First-principles data

compound; symmetry; case; theory; remark; result; experiment
HfSSe2TeTi; Pm; -; HSE06+D3(BJ); doubtful: it includes the strain energy of another functional's geometry; heat of formation -1.33 eV/atom; -
MoPt2-type Ni2V; -; +3% shear strain between [010] and [100]; MEAM (force field); doubtful: it relaxed to a cell whose proportions differ from the given one's by over 8%; "E_strained − E_unstrained 4.463 meV/atom; tangential stress 3.918 GPa"; -
Ir9MoV2; P4/mmm; -; r2SCAN; -; "C33 594.7 GPa; C44 275.0 GPa; VRH Poisson's ratio 0.229; polycrystalline P-wave velocity 5.902 km/s; polycrystalline transverse sound velocity 3.501 km/s; Debye temperature (elastic) 478.6 K"; -
AuInPd2Sn4; P-3m1; -; PBEsol; -; density of states within about 0.2 eV of the Fermi energy 0.388 states/eV per atom; -
CuPd9Sn2; P4/mmm; +2% uniaxial strain along [110], other dimensions held; r2SCAN; -; calculated bandgap energy 0.00 eV; -
n = 2 Ruddlesden–Popper Ba3Hf2S7; -; -; PBEsol; -; electron effective mass 0.23 m₀; -
Ti4GaC3; P63/mmc; -; MS0; -; density of states within about 0.4 eV of the Fermi energy 0.238 states/eV per atom; -
NaHgSe; C2/m; -1% uniaxial strain along [001]; PBEsol; doubtful; electron effective mass 0.21 m₀; -
Ca2Co3Zn; R-3m; on the lattice of Ca2Rh3Zn; LDA; -; net spin moment 0.53 μ_B/atom; -
Cd3Hg2S3Te2; I-4m2; -; PET-OMAD-S (machine-learned potential); without LO-TO splitting; top zone-centre optical mode 259 cm-1; -
C4MoSiW2; P3m1; P3m1 order with 10% unlike pairs; PBEsol; -; heat of formation 0.35 eV/atom; -
F6InSbV; P3; spins parallel; r²SCAN0; -; largest local spin magnetic moment μ_spin 2.709 μ_B; -
Cd4HgSe2Te3; R3m; -; PET-OMAD-S (machine-learned potential); without LO-TO splitting; top zone-centre optical mode 183 cm-1; -
Nb2Ru3IrCo2; Pmm2; -; SevenNet-0 (machine-learned potential); -; "Voigt–Reuss–Hill shear modulus 44.77 GPa; Young's modulus E in the Hill approximation 126.2 GPa; VRH Poisson's ratio 0.409; polycrystalline P-wave velocity 4.973 km/s; polycrystalline transverse sound velocity 1.951 km/s; Debye temperature (elastic) 272.5 K"; -
CuNi8PdSn2; P3m1; -; vdW-DF-cx; doubtful: it includes the strain energy of another functional's geometry; heat of formation 0.01 eV/atom; -
ZnSnSeTe; Amm2; -; HSE06; -; "density of states within about 0.2 eV of the Fermi energy 0.300 states/eV per atom; mean Fermi speed 8.252 10⁵ m/s"; -
CrAlF6; P4/mmm; spins up-up-down; DD-RSH-CAM; -; largest local spin magnetic moment μ_spin 2.610 μ_B; -
Al2Cu3Ni2Pt3; Pm; -; PBEsol; -; "density of states within about 0.2 eV of the Fermi energy 0.752 states/eV per atom; spin polarization near the Fermi level -29.71 %; largest local spin magnetic moment μ_spin 0.363 μ_B"; -
CoFe2Ge8Ni; Immm; +1.6% biaxial strain in the (010) plane; r2SCAN; -; calculated bandgap energy 0.00 eV; -
Al5Pd3; Pmmm; -; MS-PBEl; -; heat of formation -0.68 eV/atom; -
K2UO4; I4/mmm; -; SevenNet-0 (machine-learned potential); -; heat of formation -2.72 eV/atom; formation enthalpy -1921.3 kJ/mol (298 K)
C4Cl3CoO4Ge; R3; at 1.5 GPa; DD-RSH-CAM; -; calculated bandgap energy 6.86 eV; -
O2Y3; R-3m; -; r2SCAN; -; heat of formation -2.43 eV/atom; -
CaNbB4; P6/mmm; -; LDA; -; density of states within about 0.2 eV of the Fermi energy 0.317 states/eV per atom; -
CGaRe2; P63/mmc; at 10 GPa; LDA; -; density of states within about 0.2 eV of the Fermi energy 0.787 states/eV per atom; -
CaMn2O5; Pmmn; -; PBEsol+U; -; net spin moment 0.00 μ_B/atom; -
Co6MoTi; P-6m2; at 16 GPa; AM05; -; calculated bandgap energy 0.00 eV; -
Al2PtSr; P21/m; on the lattice of SrFeAl2; r2SCAN; -; "density of states within about 0.4 eV of the Fermi energy 0.443 states/eV per atom; Voigt–Reuss–Hill shear modulus 37.26 GPa; Young's modulus E in the Hill approximation 93.95 GPa; VRH Poisson's ratio 0.261; polycrystalline P-wave velocity 4.286 km/s; polycrystalline transverse sound velocity 2.439 km/s"; -
Al6NbTi; Cmme; -; LDA (VWN); -; density of states within about 0.4 eV of the Fermi energy 0.317 states/eV per atom; -
Mg2PN3; Cmc21; +0.75% uniaxial strain along [001]; r2SCAN; -; calculated bandgap energy 4.35 eV; unstrained Mg2PN3 (Cmc21): band gap 5.0 eV (powder, diffuse reflectance)
Cl2GeLa2; R-3m; -; r²SCAN+D3(BJ); -; V/N 30.6 A^3/atom; -
Al4Gd2PtSi2; I4/mmm; -; PET-OMat-S (machine-learned potential); -; "C44 52.67 GPa; VRH Poisson's ratio 0.250; polycrystalline P-wave velocity 5.106 km/s; polycrystalline transverse sound velocity 2.947 km/s; Debye temperature (elastic) 363.2 K"; -